Computed values

Formula  Symmetry  Case  experimental value  Functional  Result
CsLuGaF7  Amm2  -  -  HSE06  calculated direct band gap 6.984 eV
Cd2HgZn3O6  P3m1  on the lattice of Mg2HgZn3O6  -  CAM-B3LYP  calculated direct band gap 3.256 eV
HfPt3S3Se5  Pm  -  -  HSE06+D3(BJ)  calculated direct band gap 0.896 eV; reciprocal of the direction-averaged inverse hole effective mass 0.564 m0
AuInS2  P-4m2  -  -  HSE06  calculated direct band gap 0.240 eV
NaIn2Br3  Immm  -  -  PBEsol  calculated direct band gap 1.604 eV
inverse spinel magnesium orthostannate  Imma  -  -  HSE06  calculated direct band gap 4.459 eV
Ge2N2O  Cmc21  ε_biax = +1.6% in the (001) plane, all other strains zero  -  GLLB-SC  calculated direct band gap 4.584 eV
La2O2Te (lanthanum oxytelluride)  I4/mmm  uniaxial strain ε = +1.5% along [110]  -  HSE06  calculated direct band gap 3.024 eV
tetragonal double perovskite Sr2CdWO6  -  at 6 gigapascals  -  LDA  calculated direct band gap 2.882 eV
Mg3Zn4O7  R3m  ε_biax = +3% in the (0001) plane, all other strains zero  -  HSE06  calculated direct band gap 2.859 eV
Cs2Ag2ThS4  C2/m  -  -  rev-vdW-DF2  calculated direct band gap 1.543 eV
Ba3Lu4O9  R3  (10-10) plane strained biaxially by -2.4%  unstrained Ba3Lu4O9 (R3): band gap 5.64 eV (powder, diffuse reflectance)  PBEsol  calculated direct band gap 3.477 eV